First-principles data

## IrCuB (space group Fdd2, no. 43)
r2SCAN results
a: 8.680 Å
unit-cell parameter b: 9.940 Å
c-axis length: 6.505 Å
density: 12.62 g/cc
mean nearest-neighbour distance: 2.104 Å
minimum interatomic distance: 2.051 Å
lab value: a = 8.728, b = 9.963, c = 6.483 Å (diffraction, on the paper's own axes)

## disilicon dinitride oxide (space group Cmc2_1, no. 36), vanadium atom occupying a silicon lattice site, 1 in 16
r2SCAN results
a: 8.958 Å
unit-cell parameter b: 5.514 Å
c-axis length: 4.877 Å
average nearest-neighbor distance at the 4-coordinate dopant site: 1.834 Å
volumetric strain based on volume per atom: 1.475 %

## Rb2NaInI4 (space group P2/m)
HSE06 results
a: 8.716 Å
unit-cell parameter b: 5.023 Å
c-axis length: 8.753 Å

## CsRbHOCl (space group Cm)
r2SCAN results
a: 13.41 Å
unit-cell parameter b: 4.363 Å
c-axis length: 4.588 Å

## tantalum diarsenide (space group C2/m, no. 12)
r2SCAN results
a: 9.365 Å
unit-cell parameter b: 3.418 Å
c-axis length: 7.798 Å
lab value: a = 9.343, b = 3.386, c = 7.762 Å (monoclinic C2/m, X-ray powder diffraction, on the paper's own axes)

## Y2RuIr3Si4 (space group P-4m2, no. 115), tin atom occupying a silicon lattice site (site 2 of 3), 1 in 16
r2SCAN results
a: 4.172 Å
c-axis length: 9.667 Å
average nearest-neighbor distance at the 4-coordinate dopant site: 2.562 Å
volumetric strain based on volume per atom: 1.460 %

## Y4SbAsSe2 (space group P2/m, no. 10), tin atom occupying an antimony lattice site, 1 in 4
r2SCAN results
a: 7.207 Å
unit-cell parameter b: 4.173 Å
c-axis length: 7.254 Å
average nearest-neighbor distance at the 6-coordinate dopant site: 2.962 Å
volumetric strain based on volume per atom: 0.207 %

## T′-lanthanum copper oxide (space group I4/mmm, no. 139), gadolinium atom occupying a lanthanum lattice site, 1 in 10
PBEsol results
a: 3.949 Å
c-axis length: 12.44 Å
average nearest-neighbor distance at the 4-coordinate dopant site: 2.262 Å
volumetric strain based on volume per atom: -1.058 %

## Ti2W2N3 (space group I4/mmm, no. 139)
r2SCAN results
a: 4.241 Å
c-axis length: 8.304 Å

## Rh2CoAl4 (space group P4/mmm)
r2SCAN results
a: 4.149 Å
c-axis length: 5.720 Å

## Ca5Ir3O12 (space group P-62m, no. 189), hydrogen atom occupying an oxygen lattice site (5-fold site), 1 in 24
r2SCAN results
a: 9.301 Å
c-axis length: 3.207 Å
⟨dNN⟩ at the dopant site: 1.685 Å
volumetric strain based on volume per atom: -0.183 %

## Fe4CoSi, (101) thin film, about 11 Å thick (on the ordered crystal's own axes)
PBEsol results
a: 2.794 Å
unit-cell parameter b: 8.711 Å
mean nearest-neighbour distance: 2.374 Å
separation of the outermost nuclei along the surface normal: 9.600 Å

## CsVCl6 (space group F-43m, no. 216)
r2SCAN results
a: 10.18 Å

## Ta3Nb5C4N4 (space group Cm, no. 8), phosphorus atom occupying a nitrogen lattice site (site 4 of 4), 1 in 12
r2SCAN results
a: 10.09 Å
unit-cell parameter b: 4.450 Å
c-axis length: 8.960 Å
average nearest-neighbor distance at the 6-coordinate dopant site: 2.440 Å
volumetric strain based on volume per atom: 2.322 %

## Ta4Pt5 (space group I4/mmm, no. 139)
r2SCAN results
a: 8.722 Å
c-axis length: 3.858 Å
density: 19.23 g/cc
mean nearest-neighbour distance: 2.785 Å
average distance from Ta to its 12 nearest neighbors: 2.863 Å

## LaScO4 (space group Cm, no. 8)
r2SCAN results
a: 6.627 Å
unit-cell parameter b: 3.837 Å
c-axis length: 6.195 Å
density: 5.274 g/cc
mean nearest-neighbour distance: 1.939 Å
average distance from La to its 7 nearest neighbors: 2.442 Å

## Si5C (space group Cmc2_1, no. 36), germanium atom occupying a carbon lattice site, 1 in 6
r2SCAN results
a: 3.617 Å
unit-cell parameter b: 9.966 Å
c-axis length: 12.30 Å
average nearest-neighbor distance at the 4-coordinate dopant site: 2.398 Å
volumetric strain based on volume per atom: 3.707 %

## Nb5MoSi2 (space group P-4m2, no. 115)
r2SCAN results
a: 5.051 Å
c-axis length: 5.071 Å
density: 7.913 g/cc
mean nearest-neighbour distance: 2.588 Å
average distance from Nb to its 14 nearest neighbors: 2.940 Å

## C11b HfPd2
r2SCAN results
a: 3.399 Å
c-axis length: 8.717 Å
density: 12.91 g/cc
mean nearest-neighbour distance: 2.783 Å
average distance from Hf to its 14 nearest neighbors: 2.984 Å
lab value: a = 3.4 Å (MoSi2 type)

## WV2O6 (space group P42/mnm)
r2SCAN results
a: 4.624 Å
c-axis length: 8.850 Å
lab value: a = 4.633 Å (295 K, powder X-ray diffraction)

## Sr2ScBiO6 (space group P2_1/c, no. 14), titanium atom occupying a scandium lattice site, 1 in 4
r2SCAN results
a: 5.783 Å
unit-cell parameter b: 5.823 Å
c-axis length: 10.02 Å
average nearest-neighbor distance at the 6-coordinate dopant site: 1.989 Å
volumetric strain based on volume per atom: -0.067 %

## LaAl3Ge2 (space group P6_3/mmc, no. 194)
r2SCAN results
a: 4.562 Å
c-axis length: 13.37 Å

## AlBAs2 (space group P1, no. 1), silicon atom occupying an arsenic lattice site (site 6 of 6), 1 in 24
r2SCAN results
a: 3.627 Å
unit-cell parameter b: 6.574 Å
c-axis length: 9.696 Å
average nearest-neighbor distance at the 4-coordinate dopant site: 2.261 Å
volumetric strain based on volume per atom: -0.399 %

## TiTaCr4 (space group F-43m, no. 216), scandium atom occupying a titanium lattice site, 1 in 4
r2SCAN results
a: 6.881 Å
average nearest-neighbor distance at the 16-coordinate dopant site: 2.900 Å
volumetric strain based on volume per atom: 1.091 %